DFT results

MACE-MPA-0 (machine-learned potential) gives RuRh₂Co₃ intermetallic [P3m1, trigonal] (remark: without LO-TO splitting) a maximum zone-center phonon frequency (no LO-TO splitting) of 261 cm^-1.
PBE+D3(BJ)+SOC gives barium silicide (BaSi) [Cmcm, orthorhombic] ((001) plane strained biaxially by +3%) a calculated electronic band gap of 0.00 eV.
DFT-PBEsol predicts that a freestanding sheet of MoSeTe has a calculated direct band gap of 1.409 eV.
DFT-PBE predicts that hafnium niobium nitride (HfNb₅N₆) [C2/m, monoclinic] (+1.5% axial strain in the [100] direction) has a cell parameter a of 16.48 Å, a unit-cell parameter b of 3.099 Å, a unit cell dimension c of 5.485 Å, a mass density of 9.099 g/cm^3, an average distance from each atom to its closest neighbor of 2.200 Å and a smallest first-neighbour distance of hafnium of 2.168 Å.
DFT-PBE predicts that HfVO4 [P21] (+2% biaxial strain in the (010) plane) has a mean atomic volume of 11.6 Å³ per atom.
PBE+D3(BJ) gives HfSeTe [P3m1, trigonal] a mean atomic volume of 26.5 Å³ per atom.
DFT (LDA) gives ordered Cd₀.₅Zn₀.₅ClBr [Cm, monoclinic] a hole conductivity effective mass (directional harmonic mean) of 1.080 m₀.
DFT (LDA) predicts that elpasolite Cs₂LiYCl₆ has an average electron effective mass of 1.20 m₀.
DFT-r2SCAN gives B2 ScRu a density of states N(E) averaged over approximately E_F ± 0.2 eV of 0.825 states/eV per atom, an average electron speed at the Fermi level of 5.654 10⁵ m/s, a G_H of 58.43 GPa, an isotropic Young's modulus in the Voigt–Reuss–Hill (VRH) scheme of 155.3 GPa, an elastic tensor component C11 of 266.4 GPa and an elastic tensor component C12 of 93.99 GPa. In the lab, ScRu (Pm-3m) shows a Young's modulus of 155 GPa (B2).
rigid-ion Morse (force field) gives ordered Mg₀.₄Zn₀.₆O [I-4m2, tetragonal] a G_H of 34.59 GPa, an isotropic Young's modulus in the Voigt–Reuss–Hill (VRH) scheme of 95.79 GPa, an elastic tensor component C11 of 207.4 GPa, an elastic tensor component C12 of 78.47 GPa, an elastic tensor component C13 of 129.6 GPa and an elastic tensor component C33 of 156.5 GPa.
PBE+U gives gadolinium silver germanide (Gd₆Ag₂₃Ge) [Fm-3m, cubic] a mean atomic volume of 20.8 Å³ per atom.
HSE06@PBE gives indium gallium sulfide (InGaS₃) [R-3, rhombohedral] (+0.75% axial strain in the [0001] direction) a calculated electronic band gap of 1.03 eV. In experiments on unstrained InGaS3 (P61), the band gap is 2.73 eV (imaging spectroscopic ellipsometry).
DFT-PBEsol predicts that Na3CuO2 [Ibam] (-1.6% biaxial strain in the (001) plane) has a strain energy E_s of 3.232 meV/atom and an average in-plane stress (σ_xx + σ_yy)/2 (tensile > 0) of -2.124 GPa.
SevenNet-l3i5 (machine-learned potential) gives NbSF₂ [P4/mmm, tetragonal] ((001) plane strained biaxially by -1.5%) a strain energy E_s of 7.364 meV/atom and an average in-plane stress (σ_xx + σ_yy)/2 (tensile > 0) of -4.002 GPa.
rVV10 gives a sheet of HfSe2 an ionization potential (IP) of 5.66 eV.
PET-OMat-S (machine-learned potential) gives ordered In₀.₇₅Ga₀.₂₅N [P3m1, trigonal] (-1.6% axial strain in the [0001] direction) a mean atomic volume of 14.9 Å³ per atom.
DFT-PBEsol predicts that hexagonal La2O3 [P-3m1] (-3% biaxial strain in the (0001) plane, other dimensions held) has an average distance from each atom to its closest neighbor of 2.360 Å, a smallest first-neighbour distance of lanthanum of 2.292 Å and a d_max from La to its first coordination shell of 2.633 Å.
SevenNet-l3i5 (machine-learned potential) gives TaMoRu₃Co₃ intermetallic [Pm, monoclinic] a G_H of 42.04 GPa and an isotropic Young's modulus in the Voigt–Reuss–Hill (VRH) scheme of 119.4 GPa.
DFT-PBE predicts that Ni5Au2 [C2/m] has a magnetic moment of 0.38 Bohr magnetons per atom.
PET-OMat-S (machine-learned potential) predicts that ordered Sn₀.₅Ge₀.₅O₂ [Cmmm, orthorhombic] (-1.2% axial strain in the [010] direction) has a lowest zone-centre optic mode frequency (negative when imaginary) of 99.09 cm^-1.
DFT-PBEsol predicts that InAl3Sb4 [Pmm2] has a mass density of 4.923 g/cm^3, an average distance from each atom to its closest neighbor of 2.738 Å, a cell parameter a of 4.378 Å, a unit-cell parameter b of 5.834 Å, a unit cell dimension c of 9.016 Å and a mean distance between the indium site and the 5 closest atoms of 2.899 Å.
DFT-PBE gives titanium vanadium silicide (TiV₄Si₃) [I4/mcm, tetragonal] ((001) plane strained biaxially by +2.4%) (remark: doubtful: the average over energy may be far from the value at the Fermi level itself, and can even change the other way) a density of states N(E) averaged over approximately E_F ± 0.4 eV of 0.848 states/eV per atom.
DFT-PBE predicts that LaCuOTe [P4/nmm, tetragonal] (+6.75% [110]/[001] shear strain) has an average distance from each atom to its closest neighbor of 2.518 Å, a smallest first-neighbour distance of copper of 2.607 Å and a d_max from Cu to its first coordination shell of 3.317 Å.
DFT-PBEsol predicts that LiAgGa₂ intermetallic [P2/m, monoclinic] has a density of states N(E) averaged over approximately E_F ± 0.4 eV of 0.274 states/eV per atom.